How well do first-principles methods describe ZrNI (R-3m)?

Lattice constant a
- calculated, r²SCAN+D3(BJ): 3.723 Å
- calculated, PBE+D3(BJ): 3.707 Å
- measured: 3.718 Å (single crystal, single-crystal X-ray diffraction)

Lattice constant c
- calculated, r²SCAN+D3(BJ): 31.51 Å
- calculated, PBE+D3(BJ): 31.21 Å
- measured: 31.381 Å (single crystal, single-crystal X-ray diffraction)